Calculated properties

Crystal	Symmetry	Case	Theory	Remark	Result	measured
TiTaWRu intermetallic	#99	-	DFT-PBEsol	-	cell volume per atom 15.4 Å3/atom	-
Mg₅Ni intermetallic	#123	-	EAM (force field)	doubtful: it relaxed to a cell whose proportions differ from the given one's by over 8%	cell volume per atom 20.8 Å3/atom	-
MgSc₂Au₂ intermetallic	#127	(100) surface, 19.1 Å thick film	DFT-r2SCAN	-	surface energy γ 1.53 J/m²	-
L12 Ir₃Sc	#221	neutral vacancy on the Ir sublattice (V_Ir), cell size N_atoms = 32	DFT-PBEsol	-	density of states N(E) averaged over approximately EF ± 0.4 eV 0.903 states/eV per atom	-
La₂Ni₃Au₄ intermetallic	#69	-	MACE-MPA-0 (machine-learned potential)	-	highest zone-center phonon frequency of the computed cell 171.1 cm⁻¹	-
RuPtNi₂Al₂ intermetallic	#99	neutral Pt-on-Al antisite (Pt_Al) (8-fold site), relative to the pure elements, supercell of 24 atoms	DFT-r2SCAN	-	E_form 0.97 eV	-
wolframite-type GaTaO4	P2/c	-	HISS	-	computed largest energy gap near the Fermi level 6.136 eV; computed energy of the lowest unoccupied state relative to the highest occupied state 6.136 eV	band gap 4.61 eV (powder, diffuse reflectance)
Co₃AgCu₂ intermetallic	#156	(112̄0) surface, 3.8 Å thick film	optB88-vdW	doubtful: it includes the strain energy of another functional's geometry	surface energy γ 2.07 J/m²	-